Simulation summary

Formula; Symmetry; Case; Theory; Remark; Result; measured
CaGaAlS₄ (calcium gallium aluminum sulfide); C2/c; Sn substitutional on Ga, substituted fraction x = 1/6; GGA-PBEsol; -; "calculated widest band gap in the vicinity of the Fermi level 0.646 eV; calculated HOMO-LUMO energy gap ΔE_HL 0.051 eV"; -
Ga₂SrSe₂Te₂; Cccm; -; HSE; -; "calculated widest band gap in the vicinity of the Fermi level 1.839 eV; calculated HOMO-LUMO energy gap ΔE_HL 1.839 eV"; -
H₆AlO₄I; C2/c; S substitutional on I, substituted fraction x = 1/4; DD-r²SCANH; doubtful; calculated widest band gap in the vicinity of the Fermi level 4.511 eV; -
TlSnBr₃ (thallium tin bromide); Cmcm; Cl substitutional on Br (4-fold site), substituted fraction x = 1/18; r²SCAN; -; "calculated widest band gap in the vicinity of the Fermi level 2.120 eV; calculated HOMO-LUMO energy gap ΔE_HL 2.120 eV"; -
YbK₂CsP₂O₈; P3̄m1; neutral Yb antisite on the K site, periodic cell with 28 atoms; SOGGA11-X; "4f levels left out; 4f moments left out"; "calculated widest band gap in the vicinity of the Fermi level 6.032 eV; calculated HOMO-LUMO energy gap ΔE_HL 1.319 eV; net spin magnetization integrated over the cell 1 μB; highest spin moment of any atom 0.250 μB"; -
K₂SiP₂; Ibam; In substitutional on Si, substituted fraction x = 1/6; HSE; doubtful: the k-mesh, or the interpolation on it, may be too coarse; calculated widest band gap in the vicinity of the Fermi level 1.980 eV; -
triclinic copper(II) tungstate; P1̄; Fe substitutional on Cu, substituted fraction x = 1/4; HSE; "not the ground state; doubtful"; calculated widest band gap in the vicinity of the Fermi level 1.171 eV; undoped CuWO4 (triclinic, wolframite-related, P-1): band gap 2.3 eV (300 K, optical absorption)
Al₆P₅As; C222; Cd substitutional on Al (next to 1 As and 3 P), substituted fraction x = 1/24; GGA-PBEsol; -; "calculated widest band gap in the vicinity of the Fermi level 1.270 eV; calculated HOMO-LUMO energy gap ΔE_HL 0.000 eV"; -
Pt2SSe; P-4m2; neutral S vacancy, 32-atom cell; GGA-PBEsol; -; "calculated widest band gap in the vicinity of the Fermi level 0.474 eV; calculated HOMO-LUMO energy gap ΔE_HL 0.474 eV"; -
ordered Cd₀.₅Zn₀.₅Se₀.₇₅Te₀.₂₅; C2; Hg substitutional on Zn, substituted fraction x = 1/8; HSE; -; "calculated widest band gap in the vicinity of the Fermi level 1.585 eV; calculated HOMO-LUMO energy gap ΔE_HL 1.585 eV"; -
CuInW₂O₈ (copper indium tungsten oxide); P2; neutral W self-interstitial, periodic cell with 24 atoms; HSE12; -; "calculated widest band gap in the vicinity of the Fermi level 1.570 eV; calculated HOMO-LUMO energy gap ΔE_HL 1.570 eV; net spin magnetization integrated over the cell 2 μB; highest spin moment of any atom 1.485 μB"; -
cubic aluminum arsenide; -; Pb substitutional on Al, substituted fraction x = 1/27; optB88-vdW+U; -; "calculated widest band gap in the vicinity of the Fermi level 0.719 eV; calculated HOMO-LUMO energy gap ΔE_HL 0.000 eV"; undoped AlAs (F-43m): band gap 2.16 eV
Ge4HfSnO8; P2/m; neutral Ge vacancy (site 1 of 2), 42-atom cell; DD-RSH-CAM; -; "calculated widest band gap in the vicinity of the Fermi level 2.071 eV; calculated HOMO-LUMO energy gap ΔE_HL 2.071 eV"; -
HgIn2Se2Te2; C2; -; r²SCANh+SOC; -; "calculated widest band gap in the vicinity of the Fermi level 1.224 eV; calculated HOMO-LUMO energy gap ΔE_HL 1.224 eV"; -
rhombohedral AlBiO₃; -; P substitutional on Al, 25% P doping; r²SCAN0+SOC; -; "calculated widest band gap in the vicinity of the Fermi level 4.002 eV; calculated HOMO-LUMO energy gap ΔE_HL 4.002 eV"; -
ordered CdSe₀.₂₅Te₀.₇₅; Pc; Bi substitutional on Te (site 2 of 3), substituted fraction x = 1/12; HSE; doubtful; "calculated widest band gap in the vicinity of the Fermi level 0.385 eV; net spin magnetization integrated over the cell 1 μB; highest spin moment of any atom 0.307 μB"; -
In5Ga2Sb7; I-4m2; -; HSE; -; "calculated widest band gap in the vicinity of the Fermi level 0.299 eV; calculated HOMO-LUMO energy gap ΔE_HL 0.299 eV"; -
Bi2Ge3O9; P63/m; Ag substituting for Bi, 1 in 4; HSE; -; "calculated widest band gap in the vicinity of the Fermi level 3.122 eV; calculated HOMO-LUMO energy gap ΔE_HL 1.471 eV; net spin magnetization integrated over the cell 2 μB; highest spin moment of any atom 0.639 μB"; -
InMnVF₆ (indium manganese vanadium fluoride); P312; neutral vanadium self-interstitial, periodic cell with 27 atoms; r²SCAN+rVV10; -; "calculated widest band gap in the vicinity of the Fermi level 1.928 eV; calculated HOMO-LUMO energy gap ΔE_HL 0.000 eV"; -
KCr5S8; C2/m; neutral S vacancy (site 1 of 4), 28-atom cell; HISS; not the ground state; "calculated widest band gap in the vicinity of the Fermi level 0.606 eV; calculated HOMO-LUMO energy gap ΔE_HL 0.402 eV; net spin magnetization integrated over the cell 32 μB; highest spin moment of any atom 3.436 μB"; -
RaPo₃; P4/mbm; As substitutional on Po (6-fold site), substituted fraction x = 1/24; HSE; -; "calculated widest band gap in the vicinity of the Fermi level 0.621 eV; highest spin moment of any atom 0.358 μB"; -
Ga6P4SbAs; C222; neutral As-on-P antisite (site 2 of 2), 48-atom cell; GW (G0W0 from r²SCAN); -; "calculated widest band gap in the vicinity of the Fermi level 1.461 eV; calculated HOMO-LUMO energy gap ΔE_HL 1.461 eV"; -
wurtzite cadmium sulphide; -; Hg substitutional on Cd, substituted fraction x = 1/18; GW (G0W0 from r²SCAN); -; "calculated widest band gap in the vicinity of the Fermi level 1.860 eV; calculated HOMO-LUMO energy gap ΔE_HL 1.860 eV"; undoped CdS (P63mc): band gap 2.42 eV (bulk)
CuMg₂As₂O₈; P1̄; neutral Mg vacancy, periodic cell with 26 atoms; GGA-PBEsol; -; "calculated widest band gap in the vicinity of the Fermi level 2.267 eV; calculated HOMO-LUMO energy gap ΔE_HL 0.616 eV"; -